First-principles data

[DFT (LDA)] Cu2CaGeTe4 (space group #121), biaxially strained by -0.8% in the (100) plane: strain energy per atom = 0.335 meV per atom, average in-plane normal stress (+ tensile, − compressive) = -0.231 GPa
[DFT (r2SCAN)] BeZn3S4 (space group P-43m): static ε_r = 8.3
[WC] Ca2Ir (space group Fm-3m): N(E) within ~0.2 eV of E_F = 0.806 states/eV per atom, average band velocity magnitude at E_F = 3.851 10⁵ m/s
[hybrid DFT (HSE06)] Mg6Se5O (space group #157) (remark: doubtful: it includes the strain energy of another functional's geometry): formation enthalpy = -1.58 eV atom⁻¹
[DFT (PBEsol)] KBr2Cl (space group #166): static ε_r = 8.0
[EAM (force field)] CoCuAu8 (space group #65) (remark: not the ground state): compression modulus = 162 GPa
[MACE-MPA-0 (machine-learned potential)] CsRbK2MgAs2 (space group R3m): C44 = 5.30 GPa, Poisson's ratio (Voigt–Reuss–Hill average) = 0.317, longitudinal sound speed in the polycrystalline material = 2.782 km s⁻¹, polycrystalline transverse sound velocity = 1.441 km s⁻¹, Θ_D (elastic) = 135.8 K
[DFT (PBEsol)] Ba2AlBiO6 (space group #225): lowest ω_opt(Γ) (< 0 if imaginary) = 80.26 cm-1
[hybrid DFT (HSE06)] Heusler NbCo2Al (space group Fm-3m), +1.6% biaxial strain in the (001) plane, other dimensions held (remark: without LO-TO splitting): highest phonon wavenumber at q = 0 (without LO–TO splitting) = 305 cm-1
[DFT (PBEsol)] MgAgZn2Se4 (space group I-42m) (remark: doubtful: the average over energy may be far from the value at the Fermi level itself, and can even change the other way): N(E) within ~0.2 eV of E_F = 0.565 states/eV per atom
[rev-vdW-DF2] Ca2BiSb2 (space group #71): volume per atom = 31.1 A^3/atom
[DFT (r2SCAN)] zinc tin trioxide (space group #12): computed E_g^dir = 2.185 eV [expt.: ZnSnO3 (R-3): optical gap 3.7 eV (at an unstated temperature, by optical absorption)]